tetragonal Sr3Ru2O7: calculated and measured properties

Volume
- calculated, SevenNet-l3i5 (machine-learned potential): 13.58 Å³/atom
- calculated, MACE-MPA-0 (machine-learned potential): 13.5 Å³/atom
- calculated, DFT (r2SCAN): 13.13 Å³/atom
- calculated, SevenNet-0 (machine-learned potential): 13.56 Å³/atom
- calculated, PET-OMat-S (machine-learned potential): 13.43 Å³/atom
- calculated, DFT (PBE): 13.42 Å³/atom
- calculated, DFT (PBEsol): 12.88 Å³/atom
- calculated, CHGNet 0.3.0 (machine-learned potential): 13.55 Å³/atom
- calculated, hybrid DFT (HSE06): 12.95 Å³/atom
- expt.: 12.96 Å³/atom (diffraction)

Lattice constant a
- calculated, DFT (r2SCAN): 3.945 Å
- calculated, DFT (PBEsol): 3.902 Å
- calculated, DFT (PBE): 3.97 Å
- expt.: 3.88 Å
- expt.: 3.89 Å (body-centred tetragonal, n=2 Ruddlesden-Popper, single crystal)
- expt.: 3.89 Å (Sr3Ti2O7 type)
- expt.: 3.887 Å (295 K, powder X-ray diffraction)

Lattice constant c
- calculated, DFT (PBE): 20.44 Å
- calculated, DFT (r2SCAN): 20.34 Å
- calculated, DFT (PBEsol): 20.3 Å
- expt.: 20.732 Å (body-centred tetragonal, n=2 Ruddlesden-Popper, single crystal)
- expt.: 20.552 Å (diffraction)
- expt.: 20.68 Å